Formula & Symmetry & System & Theory & Remark & Result & experiment \\
\hline
MgS$_2$ & P6$_3$/mmc, no. 194 & - & DFT (r2SCAN) & - & cell volume per atom 21 A^3/atom & - \\
InScO$_3$ & R3m, no. 160 & - & WC & - & orientationally averaged effective hole mass (harmonic average) 0.688 m_0 & - \\
C & - & 2D slab, +1.6% biaxial strain in its plane & DFT-PBEsol & - & E$_{strain}$ 17.00 meV/atom; average in-plane stress (tensile positive) 6.257 N/m & - \\
CuPt-ordered Ga$_2$AsSb & R3m, no. 160 & -3% uniaxial strain along [1-100] & DFT-PBE & - & cell parameter a 4.152 Å; lattice parameter c 20.85 Å; mass per unit volume 5.274 g/cc; mean nearest-neighbour distance 2.526 Å; smallest first-neighbour distance of gallium 2.486 Å; longest Ga bond length in the first coordination shell 2.688 Å & - \\
K$_2$SnGeCl$_6$ & Pm, no. 6 & - & LAK & doubtful & orientationally averaged effective hole mass (harmonic average) 1.008 m_0 & - \\
rock-salt ZrN & Fm-3m & +4.5% biaxial strain in the (110) plane & DFT (r2SCAN) & - & cell volume per atom 13 A^3/atom & unstrained ZrN (Fm-3m): volume = 11.99 Å³/atom (diffraction) \\
CoTi & Pm-3m, no. 221 & - & DFT-PBEsol & - & DOS within ~0.2 eV of E$_F$ 1.066 states/eV per atom; Fermi-surface average of v$_F$ 3.224 10⁵ m/s; largest atomic spin magnetic moment 0.750 μB & - \\
CoNi$_3$Ge$_4$ & Pm, no. 6 & -3% uniaxial strain along [001] & DFT-PBEsol & - & cell volume per atom 13 A^3/atom & - \\
Bi$_2$FeGaO$_6$ & R3, no. 146 & - & DFT-PBE & - & formation energy from the elements -1.3 eV/atom & - \\
δ-MgB$_2$H$_8$ & - & +1% biaxial strain in the (100) plane, other dimensions held & DFT (LDA) & - & electron effective mass 0.52 m_0 & - \\
Ni3In2Sb2 & C2/m & +3% shear strain between [100] and [010] & DFT (LDA) & - & DOS within ~0.2 eV of E$_F$ 0.495 states/eV per atom & - \\
NiTe & R-3m & - & PBE+D3(BJ) & - & DOS within ~0.2 eV of E$_F$ 0.558 states/eV per atom; Fermi-surface average of v$_F$ 6.220 10⁵ m/s & - \\
Hf$_2$ZrNbO$_8$ & Pmm2, no. 25 & +1% biaxial strain in the (001) plane & PET-OMAD-S (machine-learned potential) & - & cell volume per atom 11 A^3/atom & - \\
Sr3V2O8 & R-3m & - & DFT (r2SCAN) & - & calculated bandgap 4.1 eV & band gap = 3.75 eV (powder, UV-vis diffuse reflectance) \\
Ni$_2$Ge & Pnma, no. 62 & -2% biaxial strain in the (100) plane & DFT-PBE & - & cell parameter a 5.313 Å; lattice parameter b 3.755 Å; lattice parameter c 7.132 Å; mass per unit volume 8.870 g/cc; mean nearest-neighbour distance 2.362 Å; smallest first-neighbour distance of germanium 2.333 Å & - \\
GeSi$_3$O$_8$ & C2, no. 5 & -2.25% biaxial strain in the (001) plane & DFT-PBE & - & cell parameter a 7.044 Å; lattice parameter b 7.041 Å; lattice parameter c 7.105 Å; mass per unit volume 2.685 g/cc; mean nearest-neighbour distance 1.639 Å; smallest first-neighbour distance of germanium 1.754 Å & - \\